{"formula": "Sb2 Sn2 Zn1", "sg": "#22", "xc": "r2SCAN+rVV10", "total magnetic moment per atom [μB/atom]": 0.0}
{"formula": "Ge2 La3 Ni1", "sg": "#62", "xc": "DFT (r2SCAN)", "calculated density [g/cm^3]": 6.52, "decomposition energy ΔEd (compound minus competing phases) [meV per atom]": 2, "cohesive energy per atom [eV atom⁻¹]": 4.85, "density of states at the Fermi level [per eV per atom]": 0.37}
{"formula": "Ca2 La4 N6 Ni3", "sg": "#107", "xc": "DFT (r2SCAN)", "shear modulus G [GPa]": 51, "Young modulus [GPa]": 132}
{"formula": "Ge1 Mo1 O4", "sg": "#2", "xc": "DFT (r2SCAN)", "calculated band gap Eg [eV]": 0.5}
{"formula": "BaLaMgF7", "sg": "P21/c", "case": "no spin", "xc": "r2SCAN+U", "calculated density [g/cm^3]": 5.02}
{"formula": "Cu1 Mn1 O1 Se1", "sg": "#14", "xc": "r2SCAN+rVV10", "total magnetic moment per atom [μB/atom]": 0.0}
{"formula": "Mo2 O5 Si1", "sg": "#14", "xc": "DFT (r2SCAN)", "cell volume per atom [Å³ per atom]": 10}
{"formula": "Pd3Pb", "sg": "Pm-3m", "expt.": "density 13.32 g/cm³ (zvyagintsevite)", "xc": "DFT-PBEsol", "calculated density [g/cm^3]": 13.29, "density of states at the Fermi level [per eV per atom]": 0.20}
{"formula": "GaRuNbO6", "sg": "P21/c", "xc": "DFT (r2SCAN)", "calculated density [g/cm^3]": 6.13, "decomposition energy ΔEd (compound minus competing phases) [meV per atom]": 74, "cohesive energy per atom [eV atom⁻¹]": 5.66}
{"formula": "Hf1 Rh1 V6", "sg": "#123", "xc": "DFT (r2SCAN)", "cell volume per atom [Å³ per atom]": 15}
{"formula": "In1 Sn2 V9", "sg": "#63", "case": "(010) surface", "xc": "DFT (r2SCAN)", "surface energy σ [J/m2]": 1.5}
{"formula": "Ag1 K5 S2", "sg": "#140", "xc": "DFT (r2SCAN)", "formation energy per atom [eV atom⁻¹]": -0.8}
{"formula": "zinc-blende lithium iodide", "expt.": "LiI (Fm-3m): volume 27.00 Å³/atom (diffraction)", "xc": "DFT (r2SCAN)", "cell volume per atom [Å³ per atom]": 33}
{"formula": "Ga2 Mg2 N5 P1", "sg": "#29", "xc": "r2SCAN+rVV10", "formation energy per atom [eV atom⁻¹]": -0.9}
{"formula": "luzonite-type InGa₃As₄", "expt.": "In0.25Ga0.75As (alloy, F-43m): band gap 1.18 eV (film, strained on GaAs, optical measurement)", "xc": "G₀W₀@HSE06", "smallest direct quasiparticle gap from G0W0 on top of HSE06 [eV]": 1.22, "Eg^dir − Eg (HSE06+G0W0) [eV]": 0.00}
{"formula": "Co3 Hf1 Mn3 Ru1", "sg": "#166", "case": "(01-12) surface", "xc": "DFT (r2SCAN)", "WF [eV]": 4.2}